Simulation summary

At the PBEsol, from the optical spectrum level, TaCaN2 (P63/mmc, hexagonal) (wavelength: 555, thickness: 200) shows a plasma energy of the free electrons of 5.27 eV. At the r2SCAN meta-GGA level, PtBa2 (Pa-3, cubic) shows a volume of 39.8 Å³/atom. According to r2SCAN meta-GGA, PdSrP (P-6m2, hexagonal) has a volume of 22.0 Å³/atom. According to r2SCAN meta-GGA, PbIF (P4/nmm, tetragonal) has an electronic permittivity by r2SCAN of 5.47. According to r2SCAN meta-GGA, Sc2CoIn (P4/mmm) has a density of 5.73 g/cm³, an energy above competing phases of -9 meV/atom, a cohesive energy of 4.26 eV/atom and a states at Fermi level of 0.44 per eV per atom. According to r2SCAN meta-GGA, Y3S4 (Pm-3m) has a formation energy of -2.29 eV/atom. At the r²SCAN+rVV10 level, WNbLiO6 (R3, rhombohedral) shows a volume of 11.5 Å³/atom. Measurements on WNbLiO6 (P-421m) find a volume of 11.29 Å³/atom (diffraction). According to r2SCAN meta-GGA, ordered Rb0.5Na0.5GeI3 (P21, monoclinic) has a calculated band gap of 2.53 eV.